Computed values

Within HISS, rhombohedral GaAl4AsSb4 [R3m] is found to have a calculated smallest direct gap of 0.751 eV and a hole mass (harmonic mean over directions) of 0.194 m_e.
CuP2 [P21/c] was studied in HSE, where its calculated smallest direct gap equals 1.588 eV.
Experiment gives BaTiO3 (tetragonal, P4mm) at ambient pressure a smallest direct gap of 3.13 eV (single crystal, 298 K, from k^2 extrapolation, optical absorption edge). rhombohedral BaTiO3 [R3m] (under 10 GPa) was studied in r²SCAN (remark: doubtful: two programs disagree under PBEsol), where its calculated smallest direct gap equals 2.368 eV.
Within evGW0@r2SCAN, BeZn4Se2Te3 [Cm] (at 3 GPa) is found to have a calculated smallest direct gap of 2.809 eV.
MgS [P42/mnm] was studied in GW (G0W0 from r2SCAN), where its calculated smallest direct gap equals 5.404 eV.
orthorhombic K2CuAuO4 [Amm2] (lattice parameters set to Rb2CuAuO4 values) was studied in HSE, where its calculated smallest direct gap equals 2.736 eV.
trigonal MgSnSe2 [P3m1] was studied in HSE, where its calculated smallest direct gap equals 1.852 eV.
Within TASK, YSc2InN4 [Cmmm] is found to have a calculated smallest direct gap of 1.592 eV.
Within HSE12, GeSi7C8 [F-43m] (on the lattice of SnSi7C8) is found to have a calculated smallest direct gap of 2.602 eV.
Within HSE, Mg5ZnO6 [P4/mmm] (+3% biaxial strain in the (001) plane, other dimensions held) is found to have a calculated smallest direct gap of 5.050 eV.
Measurements on unstrained MoTe2 (P63/mmc) find a smallest direct gap of 1.03 eV (room-temperature photoluminescence). 2H-MoTe2 [P63/mmc] (strained +2.4% in shear between [11-20] and [0001]) was studied in SCAN, where its calculated smallest direct gap equals 1.089 eV.
Within RS-DDH, orthorhombic MgZn4S3Te2 [Imm2] (ε_[100] = -1%, uniaxial) is found to have a calculated smallest direct gap of 2.207 eV.
Within CAM-B3LYP, LaFBr2 [P63/mmc] (on the lattice of LaFI2) is found to have a calculated smallest direct gap of 8.428 eV.
Al5As3Sb2 [I-4m2] was studied in HSE, where its calculated smallest direct gap equals 1.616 eV.
tetragonal BaWO4 (biaxial ε∥ = -1%, (001) plane) was studied in r²SCAN, where its calculated smallest direct gap equals 5.323 eV.
Within HSE, rhombohedral HgSc4As4Se [R3m] (ε_[11-20] = +1.5%, uniaxial) is found to have a calculated smallest direct gap of 2.161 eV, an energy relative to the unstrained cell of 0.545 meV/atom and a uniaxial stress, positive in tension of 0.398 GPa.